trigonal Al1 As1 In2 N2 [P3m1] / LDA / density of electronic states g(E) within roughly 0.2 eV on either side of the Fermi level 0.222 states/eV per atom
rhombohedral Sc2Te3 (scandium(III) telluride) [R-3m] / SevenNet-l3i5+D3(BJ) (machine-learned potential) / enthalpy of formation -1.21 eV/atom
titanium dioxide-II, +1% biaxial strain in the (010) plane, other dimensions held / GFN1-xTB (tight binding) / E_strain 1.996 meV per atom / ⟨σ_∥⟩ (tension positive) 3.434 GPa
orthorhombic VOCl (vanadium(III) oxychloride) [Pmmn] / rVV10 / average volume per atom 16.4 Å3/atom [experimental value: volume = 16.44 Å³/atom (diffraction)]
monoclinic Hf3 S8 V1 [P2/m], -2% uniaxial strain along [010] / PBE+D3(BJ) / unit-cell parameter a 6.131 Å / b lattice parameter 3.450 Å / cell parameter along the c axis 11.41 Å / density ρ 5.801 g/cc / average nearest-neighbour interatomic distance 2.473 Å / shortest V–neighbor distance in the first coordination shell 2.404 Å
rhombohedral Ge3 N8 Zr3 [R-3m] / GGA-PBEsol (remark: doubtful: it includes the strain energy of another functional's geometry) / enthalpy of formation -0.69 eV/atom
orthorhombic Mo1 O6 W1 [Amm2], +3% uniaxial strain along [010], other dimensions held / GGA-PBE (remark: without LO-TO splitting) / highest-frequency Γ mode without LO–TO splitting 928 cm⁻¹
cubic Ag1 Al1 [Fd-3m] / MACE-MPA-0 (machine-learned potential) / softest optical mode frequency at q = 0 (negative if unstable) 108.6 cm⁻¹
orthorhombic Al1 As3 Ga2 [Imm2] / GGA-PBE / density ρ 4.580 g/cc / average nearest-neighbour interatomic distance 2.482 Å / unit-cell parameter a 4.064 Å / b lattice parameter 12.18 Å / cell parameter along the c axis 5.733 Å / avg. NN distance at the As site (4 neighbors) 2.485 Å
cubic Ge4 Mn3 O12 Sr1 [Im-3] / r²SCAN / total magnetic moment per atom 0.25 μ_B/atom
Cu2FeSnSe4 [I-42m] / LDA (remark: not the ground state) / total magnetic moment per atom 0.46 μ_B/atom
monoclinic Co2 Ni1 Pd1 Pt2 [C2/m], +1% biaxial strain in the (001) plane / MACE-MPA-0 (machine-learned potential) / average volume per atom 13.6 Å3/atom
LiNbO3-type zinc metatitanate / LDA (remark: doubtful: it includes the strain energy of another functional's geometry) / relative energy E_rel (reference: C2/m structure) -97.23 meV per atom
monoclinic Ag1 H2 Li1 O2 [Pm], at 8 GPa / PET-OMat-S (machine-learned potential) / average volume per atom 9.2 Å3/atom
orthorhombic Nb1 O6 Sc1 Sr2 [Pmm2], on the lattice of Ba2ScNbO6 / GGA-PBEsol / average nearest-neighbour interatomic distance 2.106 Å / avg. NN distance at the Sr site (12 neighbors) 2.922 Å
monoclinic C2 Nb1 Si1 [Cm] / SevenNet-0 (machine-learned potential) / bulk modulus B 200 GPa
hcp gold [P63/mmc] / PET-MAD-S 1.6 (machine-learned potential) (remark: without LO-TO splitting) / highest-frequency Γ mode without LO–TO splitting 129 cm⁻¹
rhombohedral B1 Be2 F2 K1 O3 [R32] / AM05 / hole effective mass (harmonic mean over directions) 2.690 m₀
AgCu [P3m1], -2.25% biaxial strain in the (11-20) plane, other dimensions held / r²SCAN / density of electronic states g(E) within roughly 0.2 eV on either side of the Fermi level 0.266 states/eV per atom / average Fermi velocity 11.88 10⁵ m/s / ⟨σ_∥⟩ (tension positive) -6.895 GPa
monoclinic Ga1 In3 P4 [Cm], -0.5% biaxial strain in the (100) plane / GGA-PBE / conduction-band effective mass 0.06 m₀
monoclinic Co1 Fe1 Ni2 [C2/m] / LAK (remark: doubtful: it includes the strain energy of another functional's geometry) / enthalpy of formation 0.09 eV/atom
CaMg14Ta [P-6m2] / GGA-PBEsol (remark: without LO-TO splitting) / highest-frequency Γ mode without LO–TO splitting 278 cm⁻¹
trigonal Al3 N1 P2 [P3m1] / GGA-PBEsol (remark: without LO-TO splitting) / highest-frequency Γ mode without LO–TO splitting 668 cm⁻¹
rhombohedral Ge1 Mg2 O6 Sn1 [R3] / GGA-PBEsol / density ρ 5.378 g/cc / average nearest-neighbour interatomic distance 1.955 Å / unit-cell parameter a 5.132 Å / cell parameter along the c axis 13.64 Å / avg. NN distance at the Mg site (3 neighbors) 2.028 Å
GeSSe [C2/m] / LDA / average volume per atom 20.1 Å3/atom
TlMnF3 [Pm-3m], +1.5% uniaxial strain along [001] / TPSS (remark: doubtful) / hole effective mass (harmonic mean over directions) 3.100 m₀
trigonal Au1 Cu1 Pd2 Sn2 [P-3m1], at 2.5 GPa / r²SCAN / volumetric strain -1.851 %
monoclinic Ag3 Au2 Pd1 Sn2 [Pm] / LDA / calculated band gap E_g 0.00 eV
monoclinic As2 Sb2 Se1 Te5 [Pm] / PBE+D3(BJ) / calculated band gap E_g 0.15 eV
trigonal Sn3N4 (tin nitride) [P31c] / HSE06@PBE / calculated lowest direct bandgap 1.459 eV [experimental value: Sn3N4 (γ, spinel, Fd-3m): band gap = 1.55 eV]
Hf3Ni4Ge4 [Immm] / GGA-PBE / largest local spin magnetic moment μ_spin 0.000 μ_B
Ba2SrTi3O9 [P4mm], +2.4% biaxial strain in the (001) plane / GGA-PBEsol / average volume per atom 12.7 Å3/atom